First-principles data

| formula | space group | system | method | remark | volume [Å³ per atom] | experimental value |
|---|---|---|---|---|---|---|
| Ni4GeSi3 | No. 6 | [100] axis strained uniaxially by +0.5% | GFN1-xTB (tight binding) | doubtful: it relaxed to a cell whose proportions differ from the given one's by over 8% | 13.8 | - |
| ε-FeSi | No. 198 | (111) biaxial strain, ε = +0.5% | MACE-MPA-0 (machine-learned potential) | - | 10.8 | - |
| In5P3As2 | I-4m2 | - | PET-OMAD-S (machine-learned potential) | - | 26.5 | - |
| PdCuSn8 | C222 | +2.4% uniaxial strain along [100] | GGA-PBE | - | 25.0 | - |
| AlInScN3 | No. 156 | (0001) biaxial strain, ε = +2% | PET-OMat-S (machine-learned potential) | - | 11.3 | - |
| Nb2Hf3O10 | No. 139 | (001) biaxial strain, ε = -1.2% | PET-MAD-S 1.6 (machine-learned potential) | - | 10.4 | - |
| VTiGe4 | No. 22 | - | GGA-PBEsol | - | 14.9 | - |
| CsBiF6 | R-3 | - | PET-MAD-S 1.6 (machine-learned potential) | - | 19.0 | volume 18.78 Å³/atom (diffraction) |